Computed values

Crystal, Symmetry, Case, Theory, Remark, Result, experimental value
ZnSnSb2, I-42d, -, DFT-HSE06, -, a-axis lattice constant 6.324 angstrom; unit-cell edge length c 12.68 angstrom; density ρ 5.599 g/cm³; mean nearest-neighbour (NN) spacing 2.703 angstrom; average nearest-neighbor distance around Zn (CN = 4) 2.662 angstrom, "a = 6.273, c = 12.546 Å (chalcopyrite, 298 K), density = 5.752 g/cm³ (chalcopyrite, X-ray)"
Ta2SiGe3, Amm2, -, WC, -, electronic density of states near the Fermi level (within about 0.4 eV) 0.285 states/eV per atom, -
Zn2C, Fm-3m, -, PET-OMat-S (machine-learned potential), -, formation energy 0.7 eV atom⁻¹, -
HfMn2Co2Zn, Imm2, 1/1 superlattice, DFT (LDA), not the ground state; doubtful: it includes the strain energy of another functional's geometry, formation energy -0.2 eV atom⁻¹, -
IrAl5, P4/mmm, -, SCAN, doubtful: it includes the strain energy of another functional's geometry, formation energy -0.4 eV atom⁻¹, -
NbMoW6, Pmmn, 2/2 superlattice, DFT-PBEsol, -, computed E_g 0.0 eV, -
KO, Cmce, -, PBEsol+D3(BJ), -, reflectance (589 nm) 7.266 %; n(589 nm) 1.738; k (589 nm) 0.000; n(193 nm) 1.897; k (193 nm) 0.384, -
ordered MgAgAs0.5P0.5, P4/nmm, 4/4 superlattice, DFT (LDA), doubtful: it includes the strain energy of another functional's geometry, formation energy -0.3 eV atom⁻¹, -
Ti3Ni, Pm-3n, -, PET-OMat-S (machine-learned potential), -, formation energy -0.2 eV atom⁻¹, -
LaPdGa2Si, Imm2, -, SCAN, -, electronic density of states near the Fermi level (within about 0.4 eV) 0.255 states/eV per atom, -
GeC, Cmmm, -, LC-ωPBE, -, computed E_g 5.2 eV, -
EuHCl, P4/nmm, -, DFT-r2SCAN, -, net magnetization 2.3 μB/atom, -
Mn2CoAl, F-43m, -, DFT-HSE06, -, net magnetization 2.1 μB/atom, "saturation moment per atom = 0.5 μB (polycrystal, 5 K, SQUID magnetometry)"
Cu5Pt5InPb, Pmm2, 2 + 2 superlattice, MACE-MPA-0 (machine-learned potential), -, formation energy -0.1 eV atom⁻¹, -
Nb2PB, P63/mmc, -, PET-OMat-S (machine-learned potential), -, Hill-averaged shear modulus G_H 137.4 GPa; aggregate Young's modulus Y (VRH) 333.6 GPa; elastic constant C11 325.0 GPa; elastic constant C12 105.1 GPa; elastic constant C13 126.0 GPa; elastic constant C33 393.9 GPa, -
MoTe2F, R-3m, -, SCAN+rVV10, doubtful: the cell's symmetry or starting geometry may have kept it from a lower structure, electronic density of states near the Fermi level (within about 0.4 eV) 0.502 states/eV per atom, -
NiPtZn6, P4/nmm, 2/2 superlattice, DFT-PBEsol, -, electronic density of states near the Fermi level (within about 0.4 eV) 0.264 states/eV per atom, -
FeCoZnSi, Pmma, 2 + 2 superlattice, DFT-PBEsol, -, electronic density of states near the Fermi level (within about 0.4 eV) 0.748 states/eV per atom; spin polarization near E_F -26.27 %; highest spin moment of any atom 0.483 μB, -
zinc-blende ZnS, F-43m, -, DFT-PBEsol, -, orientationally averaged effective hole mass (harmonic average) 0.355 mₑ, "hole mass = 0.59 m_e (zincblende, 300 K)"
NaLiPbGeCl6, R3, -, PBEsol+D3, doubtful: it includes the strain energy of another functional's geometry, formation energy -1.5 eV atom⁻¹, -
V6GaIr, Pm-3, 1/1 superlattice, DFT (LDA), doubtful: it includes the strain energy of another functional's geometry, formation energy -0.4 eV atom⁻¹, -
Ti4Cu3Ni3, Cmmm, 1/1 superlattice, DFT-PBEsol, -, electronic density of states near the Fermi level (within about 0.4 eV) 0.887 states/eV per atom; spin polarization near E_F 4.36 %; highest spin moment of any atom 0.272 μB, -
W8CoNi, P4/m, 1 + 1 superlattice, PBEsol+DMFT, -, largest local d moment surviving at long times in the paramagnet 0.908 μB; maximum short-time (τ = 0) d-shell moment 1.647 μB; quasiparticle mass enhancement 1.591, -
A15 Mo3Al, -, -, PET-MAD-S 1.6 (machine-learned potential), -, mean atomic volume 15 Å³ per atom, -
HfPdNiZn, F-43m, -, WC, -, electronic density of states near the Fermi level (within about 0.4 eV) 0.625 states/eV per atom, -
ordered PbSe0.5S0.5, P4/mmm, 1/1 superlattice, GAM, -, mean atomic volume 31 Å³ per atom, -
Zr4Ag, I4/mmm, -, DFT-PBEsol, -, mean atomic volume 21 Å³ per atom, -
BaSrFeRuO6, R-3m, 2/2 superlattice, DFT-HSE06, -, density ρ 6.388 g/cm³; mean nearest-neighbour (NN) spacing 2.117 angstrom; a-axis lattice constant 5.604 angstrom; unit-cell edge length c 27.40 angstrom; average nearest-neighbor distance around Sr (CN = 12) 2.781 angstrom; average nearest-neighbor distance around Ba (CN = 12) 2.820 angstrom, -
CuAl2-type Ta2Ni, I4/mcm, -, DFT-r2SCAN, -, a-axis lattice constant 6.195 angstrom; unit-cell edge length c 4.841 angstrom; density ρ 15.03 g/cm³; mean nearest-neighbour (NN) spacing 2.558 angstrom; average nearest-neighbor distance around Ni (CN = 10) 2.585 angstrom, "a = 6.197, c = 4.86 Å (diffraction)"
BeAlGaTe4, P1, 2/2 superlattice, DFT-HSE06, -, average nearest-neighbor distance around Ga (CN = 4) 2.640 angstrom, -
ZnSnAsP, I2_12_12_1, 1/1 superlattice, DFT-PBEsol, -, mean atomic volume 24 Å³ per atom, -
MnCoGe, P6_3/mmc, -, PBEsol+DMFT, -, computed E_g 0.0 eV, -